When Tl2TcCl6 in Fm-3m is calculated with r2SCAN+rVV10, the largest atomic moment is 2.02 μB, the magnetisation is 0.00 T and the lead of parallel spins over the best other order is -14 meV per magnetic atom. We ran r2SCAN+D4 on HgIBr in Pnma and found that its energy above competing phases is 12 meV/atom. We ran r2SCAN+U fit to orders, mean field on LuMgV2O6 in P21 and found that its mean-field Curie temperature by the fit to orders is 201 K. We ran r2SCAN on NaBeSb in P63/mmc and found that its formation energy is -0.30 eV per atom. We ran r2SCAN+U on RbKMo2F6 in I422 and found that its formation energy is -2.50 eV per atom. Experimentally, IrSbTe (P213) has a density of 11.2 g/cm³ (pyrite type, 298 K, ordered, X-ray density). When IrSbTe in P213 is calculated with r2SCAN, the density is 10.94 g/cm³, the energy above competing phases is -89 meV/atom and the cohesive energy is 4.46 eV/atom. When K2ZnO2 in Ibam is calculated with an optimally tuned hybrid with spin-orbit coupling, the calculated band gap is 4.82 eV. We ran r2SCAN on NaSrBiF6 in P3 and found that its net magnetic moment is 0.00 μB per atom. When SbSBr in Pnma is calculated with DD-r2SCANH with spin-orbit coupling, the excess of the least direct gap over the band gap by DD-r2SCANH is 0.13 eV. We ran r2SCAN+U on ScMoO3 in R32 and found that its volume is 11.9 Å³ per atom. When Ba2AgUO6 in I4/m is calculated with r2SCAN, the density is 7.45 g/cm³ and the cohesive energy is 5.65 eV/atom. We ran r2SCAN+rVV10 on CaY2ThTe6 in Pmc21 and found that its density is 6.45 g/cm³, its energy above competing phases is 32 meV/atom and its cohesive energy is 4.85 eV/atom. When BeCO3 in P4122 is calculated with DD-r2SCANH, the excess of the least direct gap over the band gap by DD-r2SCANH is 0.31 eV. When OsAsSe in P213 is calculated with PBE, the net magnetic moment is 0.08 μB per atom. We ran r2SCAN+rVV10 on Ta8W3Re5S2 in P4mm and found that its formation energy is -0.45 eV per atom. Measurements on LiGaS2 (Pna21) find a volume of 19.90 Å³/atom (diffraction). We ran r2SCAN+rVV10 on LiGaS2 in P3121 and found that its volume is 19.3 Å³ per atom.